Compound	Space group	Case	Theory	Remark	Atomic volume [Å3/atom]	expt.
RuCuZnSn	F-43m, no. 216	-	MACE-MPA-0 (machine-learned potential)	-	15.1	-
TaGa	Cmmm, no. 65	-	r2SCAN	-	16.3	-
NaO3	P21, no. 4	-	HSE06	doubtful: it relaxed to a cell whose proportions differ from the given one's by over 8%	13.6	NaO3 (Imm2): volume 13.33 Å³/atom (diffraction)
KSrCO3F	P-6m2	-	MS2	-	16.1	volume 16.07 Å³/atom (293 K, diffraction)
BaSrTiTe2Se2	P21	-	PBEsol	-	32.5	-
RbTlI2	R3m	-	r2SCAN	-	47.3	-
Cu2ZnSiSe4	I-42m	-	sX-LDA	-	21.0	-
Sn6Si3Ge	R3m, no. 160	uniaxial strain ε = -0.5% along [11-20]	HSE06	-	28.8	-
Sc2InSb	R-3m, no. 166	-	PBEsol	-	24.7	-
Ti2Ge	I4/mmm, no. 139	-	BEEF-vdW	-	16.1	-
WSTe	R3m, no. 160	-	rev-vdW-DF2	-	22.2	-
YZr2Al	P4/mmm	-	SevenNet-l3i5 (machine-learned potential)	-	23.0	-
NaLi4NBr2	R-3m	-	PBEsol	-	16.3	-
Al3NP2	P-4m2	-1.5% uniaxial strain along [001]	r2SCANh	-	16.3	-
Sr2ScAg3	P4/mmm, no. 123	-	HSE06	-	26.7	-
NbMo	C2/m, no. 12	-	MACE-MPA-0 (machine-learned potential)	-	16.8	-